DFT results

We ran PBE+D3(BJ) on NbSnSe2Te2 in P2/m and found that its shortest distance from Te to its first shell of neighbours is 2.812 Å and its longest distance from Te to its first shell of neighbours is 2.981 Å.

When tetragonal iron disilicide ([100] axis strained uniaxially by -0.75%) is calculated with PET-OMat-S (machine-learned potential) (remark: without LO-TO splitting), the top optical phonon is 534 cm⁻¹.

We ran r²SCAN on Sr3Mn2O5 in Immm and found that its largest spin moment on one atom is 3.760 μB.

In the lab, unstrained BaTiO3 (R3m) shows a volume of 12.84 Å³/atom (diffraction). When rhombohedral barium metatitanate in R3m (biaxially strained by -2.4% in the (0001) plane) is calculated with rigid-ion Morse (force field) (remark: doubtful), the volume is 12.4 Å³ per atom.

We ran PBEsol on MnPtNi6 in P4/mmm and found that its density of states within about 0.2 eV of the Fermi level is 1.542 states/eV per atom, its spin polarisation near the Fermi level is -32.06 % and its largest spin moment on one atom is 3.000 μB.

When CuAu-ordered GaInP2 in P-4m2 (at 1.5 GPa) is calculated with r²SCAN, the lowest optical phonon at the zone centre (negative if imaginary) is 83.92 cm⁻¹.

We ran PBE on TiNi2AuZn2 in P4mm (biaxially strained by -1.6% in the (100) plane) and found that its volume is 13.8 Å³ per atom.

We ran PET-OMAD-S (machine-learned potential) on W2VGe2Si4 in C2/m and found that its volume is 13.6 Å³ per atom.

When PdNiGe in P3m1 is calculated with BLYP (remark: doubtful: it includes the strain energy of another functional's geometry), the energy of formation is -0.11 eV per atom.

We ran r²SCAN on Rb2LiVS4 in Fddd and found that its energy of formation is -1.40 eV per atom.

We ran PBE+D3(BJ) on TiMoS3Se in P3m1 and found that its energy of formation is -1.05 eV per atom.

We ran rev-vdW-DF2 on MgCu3O4 in P4mm (on the lattice of MgSn3O4) and found that its density of states within about 0.2 eV of the Fermi level is 0.321 states/eV per atom.

We ran PBE on CaPdF6 in R-3 (remark: without LO-TO splitting) and found that its top optical phonon is 561 cm⁻¹.

We ran HSE06 on Cs2InScBr6 in Fm-3m and found that its theoretical band gap is 3.02 eV.

We ran PBEsol+D3(BJ) on Heusler AuCuZn2 in Fm-3m and found that its density of states within about 0.2 eV of the Fermi level is 0.245 states/eV per atom and its mean Fermi velocity is 13.61 10⁵ m/s.

When BaSrCaMgSi2O8 in P3m1 ([0001] axis strained uniaxially by +1.5%) is calculated with PBE, the mean transverse strain is -0.292 %.

We ran PBEsol on BaSrFeBiO6 in F-43m (4 GPa) (remark: not the ground state) and found that its largest spin moment on one atom is 2.279 μB.

We ran PBE on TiNbN2 in P4/mmm (remark: doubtful: it includes the strain energy of another functional's geometry) and found that its energy of formation is -1.34 eV per atom.

We ran GW (G0W0@PBE) on Mg2AsI in R3m and found that its theoretical band gap is 1.73 eV.

When In2SiGeO7 in Cm is calculated with HSE06@PBE, the theoretical smallest direct gap is 4.273 eV.

Experiment gives ZnO (P63mc) a highest zone-centre phonon of 552 cm⁻¹ (the silent B1 mode, at 10 K, by inelastic neutron scattering, on a single crystal). We ran CHGNet 0.3.0 (machine-learned potential) on B3 zinc monoxide (remark: without LO-TO splitting) and found that its top optical phonon is 336 cm⁻¹.

We ran GW (G0W0@PBE) on SrMgS2 in R-3m and found that its theoretical band gap is 3.90 eV.

We ran PBE+U on Gd2Ru3Rh2B4 in Pbam and found that its volume is 13.0 Å³ per atom.

We ran r²SCAN on Ba2ZrTiO6 in P4/mmm ([001] axis strained uniaxially by +2%) and found that its mean transverse strain is -0.451 %.